Calculated properties

Calculations on Ag5Pd5Sn2 (Pmm2) (Pmm2 order with 17% unlike pairs) with r²SCAN yield a DOS near E$_F$ (about ±0.4 eV) of 0.377 states/eV per atom and a total energy with respect to the Pmmm configuration with 67% unlike-atom pairs of 18.75 meV per atom.

With vdW-DF3-opt1, we obtain for the zirconium tungsten oxide Zr$_7$W$_6$O$_{30}$ (P3) (on the lattice of Ti7W6O30) a DOS near E$_F$ (about ±0.4 eV) of 0.268 states/eV per atom.

With GFN1-xTB (tight binding), we obtain for Pt$_3$ZrTeSe$_7$ (P3m1) (+3% uniaxial strain along [11-20]) a DOS near E$_F$ (about ±0.4 eV) of 0.568 states/eV per atom.

With PBEsol, we obtain for the calcium silver selenide CaAg$_2$Se$_4$ (I4$_1$/a) (at 2 GPa) a DOS near E$_F$ (about ±0.4 eV) of 0.319 states/eV per atom.

With rev-vdW-DF2, we obtain for NbO3 (P21/m) a DOS near E$_F$ (about ±0.4 eV) of 0.116 states/eV per atom.

Calculations on Fe$_2$Mo intermetallic (P6$_3$/mmc) (-0.75% biaxial strain in the (11-20) plane) with MS2 yield a DOS near E$_F$ (about ±0.4 eV) of 1.013 states/eV per atom, a spin polarization P close to the Fermi level of -0.36 % and a max. atomic spin moment m$_s$ of 1.526 μ_B.

Calculations on Co$_2$Pd$_5$Ni$_5$ intermetallic (C2/m) with HSE06 yield a DOS near E$_F$ (about ±0.4 eV) of 0.323 states/eV per atom, a spin polarization P close to the Fermi level of -35.53 % and a max. atomic spin moment m$_s$ of 2.343 μ_B.

Calculations on CuAgSi$_4$Sb$_6$ (Cm) with SG4 yield a DOS near E$_F$ (about ±0.4 eV) of 0.207 states/eV per atom.

Calculations on Sc$_2$Fe$_2$CSn$_2$ (C2/m) (spins ferromagnetic) with r²SCAN yield a DOS near E$_F$ (about ±0.4 eV) of 0.421 states/eV per atom, a spin polarization P close to the Fermi level of -8.66 % and a max. atomic spin moment m$_s$ of 2.712 μ_B.

With r²SCAN+SOC, we obtain for the gold indium tin antimonide Au$_4$In$_3$Sn$_3$Sb$_2$ (R3m) (+0.5% biaxial strain in the (0001) plane) a DOS near E$_F$ (about ±0.4 eV) of 0.407 states/eV per atom.

With PBEsol, we obtain for the cobalt platinum nickel silicide CoPtNi$_6$Si$_8$ (Pm) (-1% biaxial strain in the (001) plane) a DOS near E$_F$ (about ±0.4 eV) of 0.271 states/eV per atom, a strain-induced change in total energy of 2.202 meV per atom and a mean in-plane stress σ$_∥$ (positive = tensile) of -2.485 GPa.

With TM, we obtain for CdPd$_5$Zn$_2$ intermetallic (I4/mmm) a DOS near E$_F$ (about ±0.4 eV) of 0.363 states/eV per atom.

With r²SCAN, we obtain for Ta8Ru3Mg (P4/mmm) a DOS near E$_F$ (about ±0.4 eV) of 0.783 states/eV per atom, a Hill shear modulus of 56.80 GPa, an aggregate Young's modulus Y (VRH) of 155.2 GPa, an elastic tensor component C$_{11}$ of 262.2 GPa, an elastic tensor component C$_{12}$ of 231.2 GPa and an elastic tensor component C$_{13}$ of 150.8 GPa.

With r²SCAN, we obtain for NbTa5Mo6 (Immm) (on the lattice of NbW5Mo6) a DOS near E$_F$ (about ±0.4 eV) of 0.657 states/eV per atom.

With r²SCAN, we obtain for Hf3TiC2S2 (P-3m1) (+2.4% biaxial strain in the (0001) plane) (remark: doubtful: the average over energy may be far from the value at the Fermi level itself, and can even change the other way) a DOS near E$_F$ (about ±0.4 eV) of 0.238 states/eV per atom.

With BEEF-vdW, we obtain for FePd2PtNi4 (P2/m) a DOS near E$_F$ (about ±0.4 eV) of 1.149 states/eV per atom, a spin polarization P close to the Fermi level of -56.65 % and a max. atomic spin moment m$_s$ of 3.113 μ_B.

Calculations on the scandium manganese germanide ScMnGe (Pnma) with AM05 yield a DOS near E$_F$ (about ±0.4 eV) of 0.823 states/eV per atom and a max. atomic spin moment m$_s$ of 2.355 μ_B.

With HSE06, we obtain for Mg$_4$Ta$_2$Pd$_3$Ir$_3$ intermetallic (P4/mmm) a DOS near E$_F$ (about ±0.4 eV) of 0.441 states/eV per atom.

With PBEsol, we obtain for SrRuO3 (Pnma) (+2.25% shear strain between [100] and [010]) a DOS near E$_F$ (about ±0.4 eV) of 0.833 states/eV per atom, a strain-induced change in total energy of 1.207 meV per atom and a tangential stress of 1.459 GPa.

With GAM, we obtain for high-temperature V3O5 (C2/c) (at 7.5 GPa) a DOS near E$_F$ (about ±0.4 eV) of 0.606 states/eV per atom, a spin polarization P close to the Fermi level of 99.59 % and a max. atomic spin moment m$_s$ of 1.806 μ_B. As measured, V3O5 (P2/c) has an ordered moment of 1.28 μB (for V, the largest among four V sites, at 1.5 K, by neutron diffraction, on a powder).

With BEEF-vdW, we obtain for Nb8Ru3Zn (P4/mmm) a DOS near E$_F$ (about ±0.4 eV) of 0.887 states/eV per atom.

With r²SCAN, we obtain for HfBi$_2$ intermetallic (Pnma) a DOS near E$_F$ (about ±0.4 eV) of 0.286 states/eV per atom.

With r²SCAN, we obtain for TaNiPt (C2/m) (+1% biaxial strain in the (001) plane) a DOS near E$_F$ (about ±0.4 eV) of 0.425 states/eV per atom, a strain-induced change in total energy of 4.095 meV per atom and a mean in-plane stress σ$_∥$ (positive = tensile) of 4.442 GPa.

Calculations on Ta$_6$MoW$_4$Ir intermetallic (Imm2) with HISS yield a DOS near E$_F$ (about ±0.4 eV) of 0.413 states/eV per atom.

With rev-vdW-DF2, we obtain for Hf3ZrS5Te3 (P3m1) (+2.4% biaxial strain in the (0001) plane, other dimensions held) a DOS near E$_F$ (about ±0.4 eV) of 0.280 states/eV per atom, a strain-induced change in total energy of 10.98 meV per atom and a mean in-plane stress σ$_∥$ (positive = tensile) of 2.916 GPa.

Calculations on CoCu3In2 (Cm) with PBEsol yield a DOS near E$_F$ (about ±0.4 eV) of 0.627 states/eV per atom, a spin polarization P close to the Fermi level of -40.24 % and a max. atomic spin moment m$_s$ of 1.055 μ_B.

With PBEsol, we obtain for the yttrium nickel palladium arsenide Y$_2$NiPdAs$_2$ (Pmc2$_1$) (+1.6% uniaxial strain along [010]) a DOS near E$_F$ (about ±0.4 eV) of 0.361 states/eV per atom, a strain-induced change in total energy of 1.568 meV per atom and an applied uniaxial stress (σ > 0 for tension) of 1.923 GPa.

Calculations on the lanthanum manganese oxide LaMn$_3$O$_4$ (Pm$\bar{3}$n) with TM yield a DOS near E$_F$ (about ±0.4 eV) of 0.475 states/eV per atom, a spin polarization P close to the Fermi level of -4.51 % and a max. atomic spin moment m$_s$ of 3.517 μ_B.

Calculations on LaYRh2In4 (C2/m) (at 1.5 GPa) with SCAN yield a DOS near E$_F$ (about ±0.4 eV) of 0.459 states/eV per atom.

With r²SCAN, we obtain for CaRuCuSi2 (C2) a DOS near E$_F$ (about ±0.4 eV) of 0.437 states/eV per atom and an energy difference ΔE with respect to the I$\bar{4}$m2 ordered configuration of -38.01 meV per atom.

With r²SCAN+SOC, we obtain for La6GeTe3S2 (C2/m) (-1.2% uniaxial strain along [010]) a DOS near E$_F$ (about ±0.4 eV) of 0.455 states/eV per atom.

Calculations on ordered NbPtS$_3$Te$_{0.5}$Se$_{0.5}$ (Cm) with LDA yield a DOS near E$_F$ (about ±0.4 eV) of 0.393 states/eV per atom.